First-principles data

Ba2AgSn in Fm-3m was studied in DFT (r2SCAN), where its electronic density of states at the Fermi level N(EF) equals 0.88 per eV per atom.
V4WRu5 in P4/mmm was studied in DFT (r2SCAN), where its vanadium 3d density of states at the Fermi energy per eV per vanadium atom equals 1.43, its tungsten 5d density of states at the Fermi energy per eV per tungsten atom equals 0.58 and its ruthenium 4d density of states at the Fermi energy per eV per ruthenium atom equals 0.62.
Within DFT (r2SCAN), Hf2MoAg in P4/mmm is found to have a K0 of 136 GPa.
MgAu2F8 in C2/m was studied in hybrid DFT (HSE06), where its computed band gap equals 3.68 eV.
FrIBr6 in C2/m was studied in r2SCAN+SOC, where its valence-band spin splitting equals 0.00 meV, its VB spin-splitting coefficient α equals 0.00 eV Å, its conduction-electron spin splitting equals 0.00 meV and its CB spin-splitting coefficient α equals 0.00 eV Å.
Hf4VBi2 in I4/mcm was studied in DFT (r2SCAN), where its volume per atom equals 23.8 Å³/atom.
Within DFT (r2SCAN), Sr2MgRh4Ge3 in P-4m2 is found to have a real part of the dielectric function at 633 nm of -3.5 and an imaginary dielectric function ε2(633 nm) of 18.
CaMgAu in Pnma was studied in DFT (r2SCAN), where its K0 equals 54 GPa.
MnIn2AlSe6 in C2/c was studied in r2SCAN+rVV10, where its volume per atom equals 24.3 Å³/atom.
C6H11NO in C2/c was studied in r2SCAN+rVV10, where its splitting of the top two valence bands equals 0.02 eV.
Pt2AlO6 in Pnnm was studied in hybrid DFT (HSE06), where its computed band gap equals 0.00 eV.
Within DFT (r2SCAN), La2MgNi4Ge3 in P-4m2 is found to have a lanthanum 5d occupation number per atom of 2.3, a lanthanum 5d band centre (filled states only, Fermi level at zero) of -2.57 eV, a lanthanum 4f occupation number per atom of 0.2, a lanthanum 4f band centre (filled states only, Fermi level at zero) of -1.73 eV, a nickel 3d occupation number per atom of 8.9 and a nickel 3d band centre (filled states only, Fermi level at zero) of -1.84 eV.
Within r2SCAN+rVV10, NbS3 in P2_1/c is found to have a volume per atom of 19.2 Å³/atom.
Within DFT (r2SCAN), Sc5PtZn4 in P4/mmm is found to have a shear modulus of 50.6 GPa, a Young's modulus of 128 GPa, a transverse contraction ratio of 0.27, a density of 6.18 g/cm³, a bulk modulus (K) of 91.7 GPa and a universal anisotropic index of 1.0.
Within r2SCAN+U, CuNiCrO4 in Imma is found to have an average volume of copper atoms by Bader partitioning of 10.8 Å3, an average volume of nickel atoms by Bader partitioning of 7.9 Å3, an average volume of chromium atoms by Bader partitioning of 7.1 Å3 and an average volume of oxygen atoms by Bader partitioning of 11.0 Å3.
NaAcOCl2 in P4/nmm was studied in DFT (r2SCAN), where its heat of formation equals -2.92 eV atom⁻¹.
CaLaC4 in C2/m was studied in DFT (r2SCAN), where its average partial charge on calcium by Bader partitioning equals 1.54 e, its average partial charge on lanthanum by Bader partitioning equals 1.90 e and its average partial charge on carbon by Bader partitioning equals -0.86 e.
Within DFT (r2SCAN), Zr2CuAs3 in P-4m2 is found to have a λ_dip (reflectance) of 450 nm and a R_min at the reflectivity dip of 38 %.
BaCu2Al9 in I4_1/amd was studied in DFT (r2SCAN), where its shear modulus equals 36.5 GPa, its Young's modulus equals 94.7 GPa, its transverse contraction ratio equals 0.30, its density equals 4.00 g/cm³, its bulk modulus (K) equals 76.8 GPa and its universal anisotropic index equals 0.20.
Within DFT (r2SCAN), In2CrTeO8 in Cmmm is found to have a C44 of 50.3 GPa, a C55 of 129 GPa and a C66 of 31.8 GPa.
Sc8CO3N4 in R-3m was studied in DFT (r2SCAN), where its unscreened Drude plasma energy equals 4.42 eV, its lowest principal unscreened plasma frequency equals 4.36 eV, its first (lowest) plasmon energy equals 1.65 eV, its above-plasmon transparency window width equals 0.24 eV, its fraction of incident sunlight absorbed by an opaque specimen equals 55 % and its luminous transmittance T_lum for a 10 nm thin film equals 72 %.
Within r2SCAN+rVV10, NaCuBr4 in P2_1/c is found to have a m* of holes at 15° from the normal to (001) of 1.2 m_0, a valence-band hole effective mass at an angle of 15° to a of 3.6 m_0 and an effective hole mass parallel to b of 7.0 m_0.
Sr3CaRh in C2/m was studied in DFT (r2SCAN), where its electronic density of states at the Fermi level N(EF) equals 0.58 per eV per atom.
Within r2SCAN+rVV10, C10H12IN3 in P-1 is found to have an average volume of carbon atoms by Bader partitioning of 11.0 Å3, an average volume of hydrogen atoms by Bader partitioning of 6.5 Å3, an average volume of nitrogen atoms by Bader partitioning of 10.8 Å3 and an average volume of iodine atoms by Bader partitioning of 52.7 Å3.
Cu5Ag3 in P4/mmm was studied in DFT (r2SCAN), where its unscreened Drude plasma energy equals 8.68 eV, its lowest principal unscreened plasma frequency equals 8.30 eV, its plasmonic quality factor −ε1/ε2 at 633 nm equals 2.2, its fraction of incident sunlight absorbed by an opaque specimen equals 17 %, its luminous transmittance T_lum for a 10 nm thin film equals 43 % and its bandwidth of hyperbolic dispersion equals 0.00 eV.
Within r2SCAN+U, MnF2 in Pa-3 is found to have an E above hull of 8 meV/atom and a density of 4.28 g/cm³. Experiment gives MnF2 (P42/mnm) a density of 3.98 g/cm³ (single crystal).
Within r2SCAN+rVV10, AlO(OH) in Cmc21 is found to have an average partial charge on aluminum by Bader partitioning of 2.59 e, an average partial charge on oxygen by Bader partitioning of -1.62 e and an average partial charge on hydrogen by Bader partitioning of 0.64 e.
Rb5Ti2F12 in P1 was studied in r2SCAN+U, where its electron effective mass mn* (density of states) equals 30 m_0, its effective density of states in the conduction band at 300 K equals 4.1e+21 cm⁻³, its ΔE to next CB (same spin) equals 0.04 eV, its energy of the opposite-spin conduction band minimum above the CBM equals 0.00 eV, its mdh* equals 14 m_0 and its NV (300 K) equals 1.3e+21 cm⁻³.
Within DFT (r2SCAN), Ti2Nb3B6 in Cmmm is found to have an EFG tensor eigenvalue Vzz for Ti of -1.05 ×10²¹ V/m², a quadrupole asymmetry parameter for titanium of 0.73, a size of the Ti NMR quadrupolar coupling CQ of 6.26 MHz and a highest ν_NQR(Ti) of 1.27 MHz.
UOBr in R-3m was studied in r2SCAN+rVV10, where its ε2^inter(0.5 eV) equals 6.6, its ε2^inter(0.75 eV) equals 4.8, its ε2^inter(1 eV) equals 3.9, its ε2^inter(1.25 eV) equals 3.2, its ε2^inter(1.5 eV) equals 4.6 and its ε2^inter(2 eV) equals 4.5.
rhombohedral perovskite LaAlO3 was studied in hybrid DFT (HSE06), where its computed direct band gap equals 5.38 eV and its computed electronic band gap Eg with SOC included equals 5.31 eV. Experiment gives it a band gap of 5.6 eV (perovskite) and a band gap of 5.6 eV (single crystal, optical measurement).
Within DFT (r2SCAN), CaYAuIn in P4mm is found to have an unscreened Drude plasma energy of 4.53 eV, a lowest principal unscreened plasma frequency of 3.97 eV, a first (lowest) plasmon energy of 11.68 eV, a plasmonic quality factor −ε1/ε2 at 633 nm of 0.15, a fraction of incident sunlight absorbed by an opaque specimen of 39 % and a luminous transmittance T_lum for a 10 nm thin film of 33 %.